{"formula": "YGa2", "sg": "C2/m", "xc": "GGA-PBEsol", "atomic volume [Å3/atom]": 20.6, "observed": "YGa2 (P6/mmm): volume 21.05 Å³/atom (diffraction)"}
{"formula": "NiCu3", "sg": "I4/mmm", "xc": "EAM (force field)", "atomic volume [Å3/atom]": 11.6}
{"formula": "PtPdGe", "sg": "P4/nmm", "xc": "GGA-PBEsol", "atomic volume [Å3/atom]": 15.6}
{"formula": "NiSiGe", "sg": "P4/nmm", "case": "1 + 1 superlattice", "xc": "rSCAN", "atomic volume [Å3/atom]": 14.1}